First-principles data

formula; space group; system; functional; result; observed
monoclinic AgV₂TiF₁₁; C2/m; -; r²SCAN; net magnetic moment 0.00 μB/atom; -
rhombohedral GaAlSb₂; R3m; -; GGA-PBE; volume 30.1 Å³/atom; -
wurtzite SiGe; -; -; HSEsol; calculated band gap 0.93 eV; Si0.5Ge0.5 (alloy, amorphous): optical gap 1.43 eV (film, hydrogenated a-Si,Ge:H, about 50 at.% Ge, magnetron sputtered, Tauc plot)
nickel; -; -; GGA-PBEsol; "elastic constant C12 183.8 GPa; elastic constant C44 147.3 GPa; largest spin moment on one atom 0.605 μB; Poisson's ratio (Hill average) 0.297; longitudinal speed of sound in a polycrystal 6.285 km/s; transverse speed of sound in a polycrystal 3.377 km/s"; C12 150.8 GPa (fcc, 0 K), C44 118 GPa (fcc, single crystal), ordered moment 0.6 μB (for Ni, reduced to saturation at 0 K), Poisson's ratio 0.31 (293 K), longitudinal speed of sound 5.63 km/s (293 K, isotropic solid), transverse speed of sound 3.15 km/s (298 K, isotropic average from elastic moduli)
monoclinic SnPSe₃; C2/m; -; optB88-vdW; volume 29.5 Å³/atom; SnPSe3 (P21/c): volume 25.23 Å³/atom (diffraction)
hexagonal VSSe; P6̄m2; in the ferromagnetic phase; PBE+D3(BJ); "density of states within about 0.2 eV of the Fermi level 0.494 states/eV per atom; spin polarisation near the Fermi level -26.87 %; largest spin moment on one atom 0.752 μB"; -
rhombohedral antimony tritelluride; R3̄m; uniaxial [112̄0] strain of +0.75%; PBE+D3(BJ); "lattice constant c 29.73 Å; density 6.599 g/cm³; mean distance to the nearest neighbour 3.034 Å; shortest distance from Sb to its first shell of neighbours 3.005 Å; longest distance from Sb to its first shell of neighbours 3.154 Å; mean transverse strain -0.257 %"; unstrained Sb2Te3 (R-3m): a = 4.26, c = 30.44 Å, density 6.5 g/cm³ (300 K)
Hf₂Te₂P; -; free-standing 2D crystal; PET-OMat-S (machine-learned potential); formation energy -1.06 eV/atom; -